* rhombohedral NiCoSi₄ (R-3m), P = 16 GPa: PBE mean atomic volume 12.1 A^3/atom
* InGa5N6 (Cm), -1% biaxial strain in the (001) plane: GFN1-xTB (tight binding) mean atomic volume 13.4 A^3/atom
* tetragonal Cs₂Ag₂TiTe₄ (P4₂/mcm): PBEsol mean atomic volume 34.2 A^3/atom
* Pt: TPSS mean atomic volume 15.4 A^3/atom; vs measured: volume 15.09 Å³/atom (diffraction)